Simulation summary

## PdTe2 in P-3m1
GGA-PBEsol results
mean atomic volume: 24 Å^3/atom
measured: volume 23.90 Å³/atom (113 K, diffraction)